Relaxed structures from a DFT study of As on O's site in In2O3 (Ia-3)

They can include metastable forms and reference structures, such as a clean host or a free molecule. Learned potentials proposed many of the starting structures, and made any amorphous part.

A periodic cell (AsIn32O47, charge +7), relaxed in r2SCAN with forces of up to 0.23 eV/Å left:
80
Lattice="0 0 -10.1568 0 10.1568 0 10.1568 0 0" pbc="T T T"
In 7.553 7.288 -10.15
In 5.153 0.027 -10.114
In 2.58 2.978 -10.117
In 5.063 5.127 -10.118
In 10.151 5.094 -10.14
In 2.585 7.959 -10.069
In 0.109 0.011 -9.95
In 7.564 2.313 -10.04
O 3.73 1.424 -9.289
O 8.734 8.844 -9.272
O 1.398 6.45 -9.168
O 6.501 3.815 -9.14
O 0.965 3.694 -8.82
O 6.077 6.528 -8.805
O 6.426 1.016 -8.66
O 9.14 1.435 -8.732
O 3.75 4.159 -8.706
O 8.777 5.939 -8.727
O 4.112 8.796 -8.734
O 1.319 9.207 -8.469
In 10.012 7.496 -8.119
In 5.075 2.612 -7.952
In 3.042 0.203 -7.739
In 2.256 5.171 -7.656
In 7.275 5.07 -7.561
In 7.868 10.052 -7.649
In 5.115 7.598 -7.317
In 0.062 2.636 -7.24
O 1.397 1.126 -6.588
O 3.82 6.083 -6.518
O 9.099 8.68 -6.523
O 6.287 9.191 -6.471
O 4.114 1.485 -6.406
O 6.059 3.656 -6.41
O 1.009 6.883 -6.358
O 8.828 3.981 -6.256
In 0.94 9.264 -6.147
O 1.441 3.972 -6.04
O 6.542 6.401 -6.03
O 3.155 8.98 -5.864
O 8.875 1.104 -5.44
In 0.046 5.346 -5.195
In 2.543 2.333 -5.105
In 7.451 2.757 -5.126
In 7.532 7.965 -5.082
In 5.174 5.06 -5.043
In 2.766 7.111 -5.022
In 4.896 10.154 -5.046
O 6.305 1.331 -4.119
O 3.708 3.793 -4.098
O 8.762 6.383 -4.052
As 9.638 0.562 -3.959
O 0.875 9.576 -4.004
O 0.65 1.973 -3.893
O 5.91 8.725 -3.762
O 4.223 6.447 -3.688
O 8.653 9.174 -3.667
O 3.554 1.063 -3.607
O 6.622 4.035 -3.64
O 1.38 6.288 -3.633
In 5.063 2.579 -2.819
In 10.109 7.653 -2.757
In 7.019 10.147 -2.561
In 2.94 5.13 -2.507
In 7.853 5.201 -2.458
O 8.95 1.086 -2.428
In 2.279 0.087 -2.324
In 5.043 7.644 -2.138
In 0.135 2.722 -2.023
O 1.376 4.243 -1.403
O 6.356 6.095 -1.391
O 6.181 1.485 -1.286
O 4.118 3.689 -1.317
O 9.151 6.511 -1.284
O 0.986 8.808 -1.275
O 3.765 9.222 -1.323
O 8.717 3.704 -1.077
O 6.501 8.853 -0.963
O 1.335 1.393 -0.884
O 3.636 6.457 -0.93

A periodic cell (AsIn32O47, charge +6, atomic moments summing to 0.7 μB), relaxed in r2SCAN with forces of up to 0.22 eV/Å left:
80
Lattice="0 0 -10.1568 0 10.1568 0 10.1568 0 0" pbc="T T T"
In 5.154 0.027 -10.114
In 2.574 2.978 -10.118
In 5.065 5.126 -10.119
In 10.149 5.093 -10.137
In 7.556 7.289 -10.148
In 2.579 7.962 -10.07
In 0.098 0.018 -9.957
In 7.571 2.308 -10.04
O 3.727 1.424 -9.292
O 8.726 8.844 -9.26
O 1.398 6.45 -9.165
O 6.5 3.812 -9.143
O 0.963 3.691 -8.817
O 6.074 6.528 -8.804
O 6.423 1.014 -8.659
O 9.139 1.435 -8.726
O 3.748 4.159 -8.705
O 8.774 5.94 -8.73
O 4.113 8.795 -8.737
O 1.316 9.207 -8.476
In 10.009 7.495 -8.114
In 5.076 2.611 -7.954
In 3.037 0.202 -7.743
In 2.25 5.168 -7.651
In 7.276 5.068 -7.56
In 7.875 10.065 -7.629
In 5.111 7.6 -7.312
In 0.057 2.63 -7.235
O 1.399 1.118 -6.59
O 3.815 6.084 -6.514
O 9.099 8.672 -6.515
O 6.287 9.19 -6.467
O 4.117 1.483 -6.41
O 6.054 3.656 -6.41
O 1.007 6.869 -6.357
O 8.825 3.99 -6.267
In 0.943 9.257 -6.143
O 1.443 3.962 -6.041
O 6.536 6.4 -6.032
O 3.172 8.974 -5.876
O 8.874 1.113 -5.466
In 0.046 5.332 -5.179
In 2.548 2.332 -5.109
In 7.455 2.766 -5.122
In 7.532 7.959 -5.079
In 5.169 5.06 -5.043
In 2.762 7.116 -5.017
In 4.901 10.154 -5.046
O 6.308 1.331 -4.119
O 3.704 3.794 -4.095
As 9.641 0.562 -3.973
O 8.758 6.391 -4.049
O 0.886 9.557 -3.997
O 0.664 1.969 -3.905
O 5.913 8.726 -3.758
O 4.223 6.449 -3.685
O 8.653 9.175 -3.669
O 3.56 1.061 -3.611
O 6.607 4.039 -3.639
O 1.383 6.285 -3.625
In 5.061 2.578 -2.821
In 10.11 7.657 -2.755
In 7.026 10.15 -2.56
In 2.939 5.133 -2.504
In 7.863 5.196 -2.463
O 8.952 1.097 -2.44
In 2.277 0.089 -2.326
In 5.046 7.644 -2.137
In 0.133 2.741 -2.046
O 1.38 4.25 -1.394
O 6.361 6.092 -1.393
O 6.176 1.485 -1.287
O 4.118 3.69 -1.315
O 9.155 6.518 -1.278
O 0.987 8.81 -1.268
O 3.766 9.224 -1.325
O 8.717 3.706 -1.071
O 6.502 8.853 -0.962
O 1.331 1.405 -0.899
O 3.64 6.46 -0.926

A periodic cell (AsIn32O47, charge +7), relaxed in r2SCAN with forces of up to 0.19 eV/Å left:
80
Lattice="0 0 -10.1568 0 10.1568 0 10.1568 0 0" pbc="T T T"
In 7.639 2.173 -10.127
In 10.045 5.03 -10.082
In 5.087 5.072 -10.122
In 7.564 7.245 -10.102
In 2.508 8.034 -10.11
In 5.088 10.097 -10.147
In 9.992 10.031 -10.039
In 2.581 2.965 -9.941
O 1.266 6.538 -9.287
O 3.571 1.308 -9.202
O 6.476 3.685 -9.141
O 8.634 8.772 -9.086
O 6.474 0.874 -8.764
O 9.244 1.427 -8.756
O 5.991 6.458 -8.775
O 4.068 8.758 -8.784
O 8.77 6.012 -8.671
O 0.99 3.733 -8.629
O 1.269 9.248 -8.622
O 3.734 4.091 -8.463
In 5.225 2.357 -8.068
In 10.041 7.597 -7.886
In 2.134 5.395 -7.839
In 7.246 5.051 -7.599
In 2.854 10.119 -7.54
In 7.971 10.147 -7.54
In 5.111 7.66 -7.293
In 10.111 2.557 -7.187
O 6.393 9.238 -6.477
O 4.008 1.602 -6.393
O 8.768 4.069 -6.429
O 0.951 6.376 -6.398
O 5.899 3.711 -6.316
O 3.724 5.884 -6.347
O 9.169 8.715 -6.346
In 3.744 3.768 -6.178
O 6.587 6.52 -6.103
O 1.535 0.853 -5.999
O 8.789 1.326 -5.963
O 3.641 8.726 -6.027
O 1.546 3.332 -5.73
In 5.059 10.1 -5.088
In 7.548 2.826 -5.026
In 10.055 5.082 -5.01
In 2.5 7.176 -5.019
In 7.613 8.027 -5.015
In 10.055 10.057 -4.979
As 2.28 1.931 -4.741
In 5.508 5.513 -4.737
O 6.365 1.321 -4.071
O 3.353 3.315 -4.062
O 8.636 6.41 -4.051
O 1.316 8.674 -4.089
O 3.483 0.854 -3.873
O 9.094 3.645 -3.724
O 5.964 8.668 -3.716
O 6.352 4.07 -3.554
O 1.276 5.944 -3.566
O 4.029 6.381 -3.61
O 1.065 1.458 -3.512
O 8.777 9.193 -3.543
In 5.054 2.51 -2.79
In 10.072 7.569 -2.788
In 2.231 9.845 -2.645
In 7.926 5.098 -2.457
In 7.221 10.125 -2.487
In 2.76 5.032 -2.383
In 9.973 2.612 -2.188
In 5.053 7.584 -2.102
O 8.921 0.974 -1.374
O 6.37 6.028 -1.392
O 3.728 9.187 -1.418
O 6.05 1.4 -1.305
O 4.051 3.646 -1.272
O 1.3 3.808 -1.253
O 9.169 6.488 -1.261
O 0.94 8.896 -1.288
O 8.653 3.752 -0.921
O 3.57 6.39 -0.857
O 6.492 8.79 -0.942

A periodic cell (AsIn32O47, charge +2, atomic moments summing to 0.8 μB), relaxed in r2SCAN with forces of up to 0.33 eV/Å left:
80
Lattice="0 0 -10.1568 0 10.1568 0 10.1568 0 0" pbc="T T T"
In 5.071 5.086 -10.152
In 5.092 10.133 -10.153
In 7.56 2.169 -10.141
In 2.606 2.895 -10.125
In 0.006 5.163 -10.098
In 7.595 7.271 -10.137
In 2.569 7.941 -10.133
In 10.155 10.079 -10.141
O 3.67 1.333 -9.192
O 6.504 3.736 -9.198
O 1.439 6.442 -9.161
O 8.729 8.792 -9.188
O 9.203 1.417 -8.885
O 6.41 0.95 -8.75
O 0.969 3.647 -8.843
O 6.042 6.492 -8.812
O 4.118 8.722 -8.816
O 3.754 4.113 -8.717
O 8.813 6.057 -8.701
O 1.343 9.184 -8.717
In 5.11 2.54 -8.003
In 0.004 7.62 -7.963
In 7.908 10.103 -7.666
In 2.23 5.124 -7.642
In 7.272 5.071 -7.626
In 2.901 10.136 -7.634
In 10.146 2.521 -7.332
In 5.075 7.606 -7.277
O 1.39 0.994 -6.495
O 4.212 1.381 -6.474
O 8.812 4.087 -6.488
O 3.753 6.05 -6.485
O 6.4 9.156 -6.495
O 6.014 3.667 -6.439
O 0.999 6.556 -6.421
O 9.127 8.656 -6.44
O 8.661 1.306 -6.186
O 1.433 3.779 -6.119
O 6.527 6.404 -6.054
O 3.635 8.815 -6.046
In 2.794 2.344 -5.294
In 7.536 2.803 -5.186
In 0 5.149 -5.17
In 10.073 10.031 -5.195
In 5.139 5.125 -5.06
In 2.558 7.286 -5.065
In 7.581 7.92 -5.059
In 5.059 10.105 -5.068
O 6.457 1.31 -4.116
O 3.766 3.778 -4.122
O 8.73 6.326 -4.094
O 1.414 8.884 -4.088
As 0.49 2.104 -4.029
O 9.329 3.393 -3.866
O 3.607 1.01 -3.704
O 6.543 4.068 -3.675
O 1.332 6.042 -3.673
O 4.111 6.509 -3.726
O 6.026 8.715 -3.727
O 8.79 9.104 -3.655
In 5.096 2.538 -2.878
In 0.002 7.596 -2.868
In 2.883 5.074 -2.548
In 7.928 5.117 -2.501
In 2.276 10.063 -2.489
In 7.277 10.134 -2.547
In 5.088 7.597 -2.18
In 10.155 2.593 -1.655
O 8.81 0.947 -1.387
O 6.043 1.403 -1.359
O 4.116 3.653 -1.356
O 6.402 6.044 -1.413
O 3.78 9.159 -1.409
O 1.365 4.183 -1.317
O 9.177 6.511 -1.327
O 0.994 8.697 -1.331
O 1.509 1.271 -0.957
O 3.645 6.405 -0.969
O 6.518 8.809 -0.97
O 8.657 3.808 -0.922

A periodic cell (AsIn64O95, charge +7), relaxed in r2SCAN:
160
Lattice="-10.1568 -10.1568 0 -10.1568 0 -10.1568 0 -10.1568 -10.1568" pbc="T T T"
In -10.151 -10.148 -20.257
O -11.59 -11.539 -19.411
O -14.29 -13.783 -18.961
O -16.592 -16.204 -18.892
In -12.428 -10.297 -17.848
In -13.082 -15.222 -17.737
In -15.286 -12.695 -17.431
In -10.068 -7.606 -17.426
O -11.183 -11.661 -16.678
O -8.716 -9.106 -16.734
O -16.152 -18.898 -16.58
O -14.268 -16.651 -16.561
O -16.59 -14.257 -16.644
O -13.921 -11.118 -16.635
In -9.197 -11.115 -16.327
O -18.879 -16.513 -16.231
O -13.84 -13.896 -16.207
O -11.388 -9.048 -15.581
In -12.764 -12.377 -15.264
In -7.581 -7.892 -15.289
In -12.7 -17.425 -15.234
In -15.246 -15.227 -15.225
In -10.178 -15.162 -15.229
In -17.777 -13.022 -15.211
In -5.129 -10.155 -15.202
O -13.84 -18.983 -14.262
O -16.652 -16.574 -14.257
O -13.947 -8.866 -14.303
O -11.568 -13.824 -14.239
O -9.262 -10.732 -14.204
As -10.653 -9.601 -14.115
O -9.467 -8.2 -14.023
O -11.11 -16.611 -13.902
O -16.234 -13.805 -13.886
O -14.354 -11.633 -13.916
O -13.893 -16.203 -13.817
O -19.011 -14.319 -13.804
O -8.761 -14.048 -13.779
O -11.639 -11.116 -13.825
O -6.546 -9.148 -13.824
In -15.216 -17.756 -13.028
In -10.235 -12.708 -12.956
In -12.371 -15.262 -12.681
In -17.389 -15.21 -12.701
In -13.283 -10.217 -12.725
In -2.885 -10.153 -12.686
In -12.464 -4.954 -12.651
In -7.863 -10.096 -12.553
O -11.35 -9.063 -12.579
In -10.181 -17.784 -12.35
In -15.269 -12.732 -12.327
In -5.095 -12.675 -12.342
In -9.993 -7.435 -12.162
O -8.824 -16.202 -11.625
O -13.896 -14.268 -11.587
O -9.2 -11.517 -11.55
O -11.504 -19.365 -11.509
O -11.143 -13.828 -11.452
O -16.564 -11.118 -11.532
O -6.421 -11.149 -11.55
O -14.143 -8.708 -11.493
O -4.125 -8.737 -11.493
O -6.062 -6.512 -11.495
O -8.757 -5.936 -11.497
O -11.16 -3.657 -11.493
O -19.333 -11.605 -11.394
O -11.612 -6.447 -11.297
O -11.585 -16.597 -11.11
O -16.659 -13.906 -11.081
O -6.534 -13.886 -11.144
O -13.801 -11.504 -11.111
O -3.676 -11.489 -11.147
O -8.776 -8.799 -11.115
In -7.626 -17.409 -10.189
In -15.204 -15.268 -10.171
In -10.161 -15.262 -10.153
In -15.194 -10.163 -10.157
In -10.172 -5.062 -10.155
In -12.78 -2.876 -10.174
In -5.136 -15.195 -10.124
In -12.694 -13.072 -10.146
In -17.756 -12.368 -10.119
In -7.6 -12.383 -10.113
In -10.086 -10.2 -10.06
In -5.074 -10.16 -10.142
In -2.551 -7.977 -10.142
In -12.776 -7.85 -10.105
In -7.564 -7.24 -10.099
O -16.57 -8.753 -9.279
O -8.763 -13.889 -9.202
O -11.59 -11.483 -9.213
O -6.534 -8.831 -9.203
O -3.647 -6.451 -9.163
O -13.828 -6.347 -9.186
O -8.741 -3.754 -9.153
O -11.153 -8.695 -9.026
O -9.185 -16.666 -8.831
O -14.223 -13.856 -8.839
O -16.2 -11.578 -8.758
O -6.063 -11.564 -8.809
O -9.208 -6.505 -8.827
O -11.578 -4.204 -8.812
O -11.474 -14.312 -8.659
O -8.811 -11.15 -8.706
O -13.901 -9.16 -8.716
O -3.753 -9.204 -8.72
O -6.398 -6.038 -8.713
O -1.024 -8.797 -8.592
O -8.855 -0.974 -8.498
In -10.295 -2.703 -8.119
In -10.188 -12.693 -7.952
In -5.109 -7.649 -7.973
In -15.22 -7.558 -7.949
In -17.265 -10.012 -7.759
In -7.938 -15.185 -7.657
In -12.421 -10.173 -7.618
In -7.304 -10.128 -7.606
In -7.93 -5.079 -7.633
In -2.846 -5.143 -7.621
In -10.192 -7.581 -7.293
In -5.003 -2.611 -7.345
O -6.331 -4.117 -6.553
O -14.037 -11.167 -6.506
O -8.868 -9.123 -6.517
O -11.483 -6 -6.502
O -9.172 -13.744 -6.44
O -11.21 -11.576 -6.424
O -6.099 -8.709 -6.408
O -4.112 -6.542 -6.449
O -1.34 -6.254 -6.296
O -9.17 -3.371 -6.342
O -6.566 -11.491 -6.066
O -11.62 -8.803 -6.132
O -3.596 -3.794 -6.055
O -8.722 -6.28 -6.032
O -6.995 -1.221 -5.852
In -10.108 -15.129 -5.192
In -2.706 -7.432 -5.166
In -12.729 -12.374 -5.061
In -10.187 -10.156 -5.082
In -5.208 -10.189 -5.082
In -7.662 -7.923 -5.064
In -4.982 -5.136 -5.074
In -7.412 -3.11 -5.053
O -8.764 -11.506 -4.064
O -6.46 -6.402 -4.123
O -1.423 -3.884 -4.112
O -4.169 -1.43 -3.76
O -9.226 -8.74 -3.735
O -3.547 -6.163 -3.665
O -5.924 -3.752 -3.715
O -11.531 -11.198 -3.645
O -6.468 -9.171 -3.61
In -5.116 -7.631 -2.862
In -10.138 -12.7 -2.839
In -7.983 -10.158 -2.497
In -7.265 -5.093 -2.516
O -3.816 -4.096 -1.409
O -6.021 -6.501 -1.337
O -8.758 -8.825 -0.917

A periodic cell (AsIn64O95, charge +6, atomic moments summing to 0.7 μB), relaxed in r2SCAN:
160
Lattice="-10.1568 -10.1568 0 -10.1568 0 -10.1568 0 -10.1568 -10.1568" pbc="T T T"
In -10.138 -10.159 -20.276
O -11.58 -11.549 -19.432
O -14.28 -13.796 -18.982
O -16.576 -16.212 -18.913
In -12.417 -10.309 -17.869
In -13.071 -15.232 -17.758
In -15.276 -12.707 -17.454
In -10.054 -7.618 -17.446
O -8.689 -9.115 -16.767
O -16.578 -14.269 -16.661
O -11.171 -11.679 -16.7
O -13.911 -11.13 -16.659
O -16.126 -18.908 -16.607
O -14.25 -16.662 -16.582
In -9.177 -11.124 -16.361
O -18.861 -16.526 -16.248
O -13.83 -13.905 -16.225
O -11.337 -9.048 -15.596
In -12.685 -17.439 -15.25
In -12.748 -12.389 -15.285
In -7.548 -7.903 -15.319
In -15.232 -15.239 -15.244
In -10.163 -15.176 -15.247
In -17.765 -13.033 -15.228
In -5.102 -10.165 -15.223
O -13.815 -18.994 -14.279
O -16.636 -16.585 -14.274
O -11.553 -13.842 -14.257
O -13.932 -8.878 -14.329
O -9.244 -10.815 -14.228
As -10.618 -9.641 -14.132
O -9.361 -8.299 -14.003
O -11.102 -16.63 -13.92
O -16.217 -13.817 -13.906
O -14.339 -11.642 -13.94
O -13.879 -16.212 -13.834
O -18.999 -14.329 -13.82
O -8.747 -14.071 -13.803
O -11.63 -11.136 -13.838
O -6.508 -9.163 -13.849
In -15.2 -17.767 -13.047
In -10.21 -12.722 -12.975
In -12.355 -15.273 -12.699
In -17.375 -15.218 -12.718
In -13.265 -10.22 -12.749
In -2.866 -10.164 -12.702
In -12.441 -4.974 -12.682
In -7.86 -10.081 -12.583
O -11.33 -9.066 -12.614
In -10.169 -17.795 -12.37
In -5.083 -12.682 -12.363
In -15.251 -12.74 -12.349
In -9.978 -7.429 -12.213
O -8.812 -16.213 -11.645
O -13.879 -14.275 -11.605
O -9.191 -11.515 -11.565
O -16.549 -11.128 -11.558
O -6.418 -11.147 -11.575
O -11.49 -19.373 -11.527
O -11.124 -13.84 -11.472
O -14.132 -8.714 -11.516
O -4.11 -8.746 -11.511
O -6.046 -6.52 -11.514
O -8.741 -5.943 -11.514
O -11.152 -3.665 -11.512
O -19.319 -11.612 -11.417
O -11.596 -6.453 -11.311
O -6.527 -13.893 -11.166
O -3.668 -11.495 -11.162
O -11.572 -16.608 -11.127
O -16.641 -13.914 -11.103
O -13.783 -11.512 -11.138
O -8.769 -8.788 -11.129
In -7.612 -17.418 -10.211
In -15.192 -15.275 -10.188
In -10.145 -15.271 -10.171
In -12.679 -13.078 -10.164
In -15.176 -10.173 -10.183
In -5.066 -10.167 -10.161
In -2.539 -7.986 -10.159
In -10.167 -5.075 -10.178
In -12.77 -2.888 -10.199
In -5.121 -15.204 -10.15
In -17.742 -12.379 -10.142
In -7.594 -12.385 -10.139
In -10.077 -10.198 -10.083
In -12.755 -7.858 -10.129
In -7.558 -7.248 -10.118
O -16.553 -8.761 -9.306
O -8.748 -13.897 -9.218
O -11.579 -11.491 -9.227
O -6.52 -8.838 -9.221
O -3.635 -6.458 -9.182
O -13.814 -6.357 -9.209
O -8.731 -3.763 -9.184
O -11.139 -8.702 -9.031
O -9.169 -16.676 -8.851
O -14.21 -13.863 -8.858
O -16.182 -11.589 -8.787
O -6.053 -11.575 -8.833
O -9.198 -6.506 -8.841
O -11.572 -4.212 -8.834
O -11.46 -14.322 -8.683
O -8.801 -11.156 -8.728
O -13.885 -9.171 -8.743
O -3.74 -9.212 -8.74
O -6.387 -6.046 -8.731
O -1.006 -8.81 -8.615
O -8.841 -0.985 -8.525
In -10.281 -2.716 -8.144
In -10.175 -12.701 -7.973
In -5.097 -7.655 -7.989
In -15.198 -7.569 -7.976
In -17.241 -10.024 -7.785
In -7.925 -15.195 -7.673
In -7.924 -5.083 -7.651
In -12.405 -10.182 -7.636
In -7.293 -10.139 -7.625
In -2.832 -5.151 -7.636
In -4.995 -2.62 -7.361
In -10.18 -7.592 -7.311
O -6.32 -4.13 -6.567
O -9.163 -13.757 -6.455
O -14.016 -11.179 -6.525
O -8.856 -9.139 -6.534
O -4.093 -6.557 -6.464
O -11.47 -6.003 -6.523
O -11.192 -11.587 -6.441
O -6.087 -8.719 -6.429
O -9.151 -3.397 -6.374
O -1.324 -6.26 -6.323
O -11.606 -8.811 -6.151
O -6.552 -11.504 -6.087
O -3.585 -3.803 -6.074
O -8.709 -6.298 -6.048
O -6.962 -1.235 -5.896
In -10.095 -15.143 -5.203
In -2.68 -7.441 -5.178
In -12.71 -12.386 -5.08
In -10.171 -10.168 -5.1
In -5.193 -10.2 -5.103
In -7.649 -7.934 -5.083
In -4.969 -5.147 -5.094
In -7.401 -3.112 -5.073
O -8.747 -11.518 -4.082
O -6.447 -6.411 -4.14
O -1.414 -3.871 -4.13
O -9.211 -8.75 -3.752
O -4.147 -1.44 -3.775
O -11.511 -11.193 -3.666
O -3.537 -6.174 -3.686
O -5.91 -3.753 -3.736
O -6.453 -9.18 -3.632
In -10.131 -12.709 -2.856
In -5.1 -7.637 -2.885
In -7.969 -10.167 -2.518
In -7.253 -5.101 -2.538
O -6.009 -6.507 -1.358
O -3.802 -4.107 -1.436
O -8.744 -8.835 -0.937

A periodic cell (AsIn32O47, charge +7), relaxed in r2SCAN with forces of up to 0.16 eV/Å left:
80
Lattice="0 0 -10.1568 0 10.1568 0 10.1568 0 0" pbc="T T T"
In 2.524 2.839 -10.074
In 10.065 4.986 -10.1
In 7.564 7.193 -10.11
In 5.095 10.047 -10.147
O 1.287 6.476 -9.334
O 6.535 3.661 -9.236
O 8.711 8.743 -9.202
O 3.666 1.256 -9.118
O 6.467 0.823 -8.809
O 9.193 1.357 -8.83
O 6.018 6.387 -8.79
O 4.076 8.622 -8.809
O 1.289 9.145 -8.804
O 1.003 3.664 -8.663
O 8.779 5.967 -8.665
O 3.747 3.998 -8.497
In 5.249 2.362 -8.18
In 10.077 7.57 -7.978
In 2.175 5.313 -7.924
In 2.843 9.993 -7.702
In 7.941 10.041 -7.669
In 7.241 4.979 -7.611
In 10.033 2.522 -7.321
In 5.095 7.537 -7.302
O 3.73 5.867 -6.475
O 0.976 6.317 -6.454
O 6.359 9.128 -6.518
O 5.934 3.478 -6.444
O 8.812 4.045 -6.439
O 9.15 8.634 -6.392
O 1.343 0.571 -6.27
O 3.728 1.509 -6.258
In 3.803 3.726 -6.167
O 8.662 1.312 -6.114
O 6.494 6.347 -6.03
O 3.547 8.749 -5.985
O 1.694 3.127 -5.665
As 2.245 1.544 -5.106
In 2.576 7.09 -5.148
In 7.596 7.891 -5.07
In 5.073 10.033 -5.067
In 9.815 10.128 -5.059
In 7.59 2.798 -5.045
In 10.071 5.071 -5.024
In 5.441 5.412 -4.541
O 6.361 1.277 -4.119
O 3.869 3.893 -4.07
O 8.648 6.336 -4.046
O 3.441 0.99 -3.858
O 0.976 1.17 -3.827
O 9.269 3.557 -3.747
O 1.31 6.201 -3.682
O 6.048 8.658 -3.729
O 6.557 3.989 -3.569
O 4.028 6.609 -3.641
O 8.839 9.075 -3.606
In 5.09 2.558 -2.831
In 10 7.491 -2.749
In 2.826 5.093 -2.454
In 7.222 10.098 -2.516
In 8.009 4.984 -2.428
In 2.246 0.105 -2.311
In 0.004 2.528 -2.165
In 5.091 7.605 -2.097
O 8.823 0.909 -1.504
O 6.379 5.969 -1.464
O 0.999 8.743 -1.542
O 5.993 1.36 -1.352
O 1.321 4.093 -1.365
O 3.752 9.194 -1.43
O 4.052 3.595 -1.273
O 9.132 6.425 -1.239
O 1.375 1.362 -0.92
O 8.751 3.649 -0.941
O 3.647 6.372 -0.899
O 6.512 8.753 -0.946
In 7.638 2.103 -0.068
In 2.508 7.941 -0.07
In 5.1 5.011 -0.011
In 10.082 10.083 -0.04

A periodic cell (AsIn32O47, charge +7), relaxed in r2SCAN with forces of up to 0.15 eV/Å left:
80
Lattice="0 0 -10.1568 0 10.1568 0 10.1568 0 0" pbc="T T T"
In 7.574 2.22 -10.128
In 5.081 5.076 -10.128
In 7.566 7.286 -10.117
In 2.633 7.869 -10.131
In 0.019 10.148 -10.039
O 3.693 1.351 -9.294
O 6.518 3.747 -9.165
O 8.742 8.788 -9.177
O 1.402 6.472 -9.149
O 0.976 3.703 -8.856
O 6.035 6.511 -8.792
O 4.127 8.688 -8.838
O 6.392 0.968 -8.711
O 9.181 1.44 -8.718
O 3.727 4.107 -8.733
O 8.786 5.925 -8.745
O 1.225 9.384 -8.197
In 10.009 7.483 -8.073
In 5.067 2.568 -8.012
In 3.114 0.03 -7.794
In 2.261 5.134 -7.659
In 7.866 10.062 -7.675
In 7.213 5.095 -7.613
In 10.013 2.78 -7.381
In 5.061 7.58 -7.274
O 3.973 1.435 -6.475
O 3.761 6.047 -6.456
O 6.297 9.184 -6.486
O 5.949 3.686 -6.446
O 1.014 6.734 -6.364
O 9.141 8.702 -6.421
O 8.758 4.152 -6.295
O 8.517 1.35 -6.076
O 1.363 3.738 -6.102
O 6.534 6.421 -6.031
O 3.366 8.88 -6.004
In 1.045 9.013 -5.985
O 0.902 0.937 -5.443
In 0.027 5.259 -5.168
In 2.67 2.389 -5.139
In 7.36 2.942 -5.118
In 7.59 7.972 -5.11
In 5.164 5.12 -5.037
In 4.982 10.143 -5.037
In 2.751 7.084 -4.886
As 9.493 0.967 -4.724
O 6.371 1.364 -4.121
O 3.749 3.792 -4.091
O 8.813 6.522 -4.03
O 9.429 2.453 -3.885
O 1.5 8.663 -3.935
O 9.006 9.775 -3.84
O 3.517 1.037 -3.682
O 1.379 5.902 -3.651
O 6.171 8.774 -3.72
O 6.561 4.143 -3.612
O 4.255 6.454 -3.637
In 5.062 2.554 -2.825
In 0.179 7.5 -2.735
In 7.231 0.08 -2.48
In 2.934 5.027 -2.464
In 7.891 5.245 -2.458
In 2.293 10.031 -2.437
In 5.153 7.631 -2.151
In 10.103 2.511 -1.881
O 1.316 4.073 -1.429
O 6.394 6.088 -1.35
O 3.823 9.139 -1.398
O 8.798 0.917 -1.281
O 6.051 1.459 -1.333
O 4.12 3.642 -1.311
O 9.192 6.55 -1.289
O 1.032 8.71 -1.159
O 1.443 1.284 -1.056
O 8.668 3.792 -1.071
O 3.661 6.375 -0.962
O 6.566 8.848 -0.969
In 2.562 2.89 -0.018
In 0.008 5.094 -0.035
In 5.143 10.151 -0.032
